Computed values

According to GGA-PBEsol, In$_{3}$SbSe$_{2}$ (Fmmm) has a mean density of states in a window of roughly ±0.4 eV centred on E$_{F}$ of 0.333 states/eV per atom. At the HSEsol level, Sc$_{4}$S (R-3m) shows a volume per atom of 22.1 A^3/atom. According to GGA-PBEsol, In3GaSb4 (R3m) (remark: metallic, and in good metals electrons carry most of the heat; the lattice part leaves out scattering by electrons, so may be too high) has a min. optical phonon freq. at Γ (imag. as negative) of 28.08 cm-1, an average κ$_{L}$ at room temperature of 8.866 W/m·K, a phonon thermal conductivity κ$_{ph}$ in the plane normal to c at room temperature of 9.437 W/m·K and an average lattice thermal conductivity of the isotopically pure crystal at room temperature of 8.921 W/m·K. At the GGA-PBEsol level, CdZnSSe (Cm) (remark: doubtful) shows a low-frequency dielectric constant of 10.2. At the r²SCAN level, rhombohedral barium titanate (R3m) shows a calculated minimum direct energy gap of 3.272 eV. Experimentally, BaTiO3 (tetragonal, P4mm) has a smallest direct gap of 3.13 eV (single crystal, 298 K, from k^2 extrapolation, optical absorption edge). According to GGA-PBEsol, LiSi2P3 (Imm2) (+0.75% shear strain between [001] and [100]) has a ΔE vs. the undeformed cell of 0.074 meV atom⁻¹ and a σ$_{shear}$ of 0.221 GPa. According to r²SCAN, w-boron nitride (P6$_{3}$mc) (-3% uniaxial strain along [11-20]) has a ΔE vs. the undeformed cell of 17.24 meV atom⁻¹ and a uniaxial tensile stress (negative in compression) of -31.41 GPa. According to r²SCAN, Cu2ZnGeSeS3 (Cm) has an E$_{form}$ of -0.54 eV atom⁻¹. At the r²SCAN level, Pt$_{3}$Nb (P4/mmm) (remark: without LO-TO splitting) shows a highest-frequency Γ mode without LO–TO splitting of 230 cm-1. At the GGA-PBEsol level, HP-bismuth oxide (-1.6% biaxial strain in the (0001) plane) (remark: without LO-TO splitting) shows a highest-frequency Γ mode without LO–TO splitting of 546 cm-1. According to PET-OMAD-S+D3(BJ) (machine-learned potential), iodine trichloride (P-1) has a volume per atom of 27.6 A^3/atom. In the lab, ICl3 (P-1) shows a volume of 29.24 Å³/atom (123 K, diffraction). According to DFT-LDA, SiGeN2 (Pmn21) has a conduction-band effective mass of 0.43 m0.